Na3Ir(NO2)6 (R-3m): calculated and measured properties

Volume: calculated: r²SCAN 12.17 Å³/atom | expt.: 12.34 Å³/atom (diffraction)